Task: estimate the SCAN result for intermetallic Ru₃RhAl₄ (Cmmm, #65).
Answer: DOS within ~0.2 eV of E_F 0.622 states/eV per atom

Task: estimate the GGA-PBEsol result for Rb₂SnCd₂Te₄ (rubidium tin cadmium telluride) (C2/m, #12) (at the lattice parameters of Rb₂SnZn₂Te₄) (remark: without LO-TO splitting).
Answer: highest Γ-point phonon frequency 167 cm^-1

Q: What does HSE give for B₃As₂Sb (P-4m2, #115)?
A: The lowest optical-branch frequency at the BZ center (negative for an imaginary mode) is 97.19 cm^-1.

Task: estimate the r²SCAN+D3(BJ) result for BaPbI (barium lead iodide) (R-3m, #166) (+1% axial strain in the [11-20] direction).
Answer: cell volume per atom 43.9 Å3/atom

Task: estimate the PET-OMAD-S (machine-learned potential) result for Pb₅Si₃ (lead silicide) (Cm, #8).
Answer: cell volume per atom 32.3 Å3/atom

Q: What does GGA-PBEsol give for Ba2GaNbO6 (Fm-3m) (remark: without LO-TO splitting)?
A: The highest Γ-point phonon frequency is 767 cm^-1.

Q: What does GGA-PBEsol give for intermetallic HfVTa₄Nb₄ (P-1, #2)?
A: The DOS within ~0.4 eV of E_F is 1.400 states/eV per atom, the Hill shear modulus is 48.58 GPa, the modulus of elasticity (Hill average) is 133.8 GPa, the highest Γ-point phonon frequency of the simulation cell is 188.4 cm^-1, the enthalpy of mixing ΔH_mix from the C2/m end members VTa₂Nb₂ and HfTa₂Nb₂ is 1.273 meV atom⁻¹ and the VRH Poisson's ratio is 0.378.

Task: estimate the PET-MAD-S 1.6 (machine-learned potential) result for Sr₂Ag₂SiGe (P4mm, #99).
Answer: cell volume per atom 24.7 Å3/atom

Q: What does HSEsol give for intermetallic YZn₂Al (R-3m, #166) (at the lattice parameters of YPd₂Al)?
A: The theoretical electronic band gap is 0.00 eV.

Q: What does HLE16 give for In₂S₂Se (Imm2, #44) (remark: doubtful)?
A: The average electronic part of the relative permittivity is 4.902 and the directionally averaged long-wavelength refractive index is 2.214.

Q: What does r²SCAN give for SrAl₂SnO₆ (strontium aluminum tin oxide) (R3, #146)?
A: The CBM effective mass is 0.40 m_0.

Q: What does GGA-PBEsol give for BaSr2CaPt (P4/mmm)?
A: The DOS within ~0.2 eV of E_F is 0.709 states/eV per atom, the Hill shear modulus is 13.30 GPa, the modulus of elasticity (Hill average) is 33.91 GPa, the second-order elastic constant C11 is 51.25 GPa, the second-order elastic constant C12 is 11.05 GPa and the second-order elastic constant C13 is 13.31 GPa.

Task: estimate the HSE result for intermetallic BaSrCuZn (R3m, #160) (at the lattice parameters of BaSrPtZn).
Answer: theoretical electronic band gap 0.00 eV

Task: estimate the HSE result for LaAuSb₂ (lanthanum gold antimonide) (P4/nmm, #129).
Answer: theoretical electronic band gap 0.00 eV
In the lab, it shows a band gap of 0 eV (a metal, no gap).

Task: estimate the GGA-PBEsol result for HfRu₄Zn₂Ge (hafnium ruthenium zinc germanide) (P4/mmm, #123).
Answer: formation energy from the elements -0.28 eV/atom

Q: What does PET-OMAD-S+D3(BJ) (machine-learned potential) give for CdMg2Se2Te (Cmc21)?
A: The cell volume per atom is 27.8 Å3/atom.

Task: estimate the GGA-PBEsol result for Ta5Pt (C2/m).
Answer: cell volume per atom 17.1 Å3/atom

Q: What does PBEsol on HSE06 bands + SOC give for intermetallic LiZrPtGa (F-43m, #216)?
A: The one-third of the trace of the electron mobility tensor at 300 K is 22.41 cm² V⁻¹ s⁻¹, the average electron mobility in the strained plane at 300 K is 22.41 cm² V⁻¹ s⁻¹, the electron mobility μ_e normal to the strain plane at 300 K is 22.41 cm² V⁻¹ s⁻¹, the one-third of the trace of the hole mobility tensor at 300 K is 27.21 cm² V⁻¹ s⁻¹, the 300 K average hole mobility in the plane of the applied strain is 27.21 cm² V⁻¹ s⁻¹ and the component of the hole mobility tensor normal to the strained plane at 300 K is 27.21 cm² V⁻¹ s⁻¹.

Task: estimate the PET-MAD-S 1.6 (machine-learned potential) result for In₃PAsBi (Imm2, #44).
Answer: lowest optical-branch frequency at the BZ center (negative for an imaginary mode) 40.13 cm^-1, lattice thermal conductivity at 300 K, averaged over x, y and z 6.668 W m-1 K-1 and average κ_L at 300 K (isotopically pure) 6.675 W m-1 K-1

Task: estimate the GGA-PBEsol result for BaHfSb₂O₈ (C2/m, #12).
Answer: bulk modulus K 38 GPa

Q: What does PET-OMat-S (machine-learned potential) give for SrAgLiGe2 (I-4m2)?
A: The formation energy from the elements is -0.44 eV/atom.

Task: estimate the HSE result for intermetallic Pt₅Li (P4/mmm, #123).
Answer: lowest optical-branch frequency at the BZ center (negative for an imaginary mode) 40.48 cm^-1

Q: What does GGA-PBEsol give for TaNb₂WO₆ (tantalum niobium tungsten oxide) (R3, #146)?
A: The cell volume per atom is 11.1 Å3/atom.

Task: estimate the PBEsol+D3(BJ) result for Cs₂RbTlF₄ (cesium rubidium thallium fluoride) (P2/m, #10).
Answer: CBM effective mass 0.59 m_0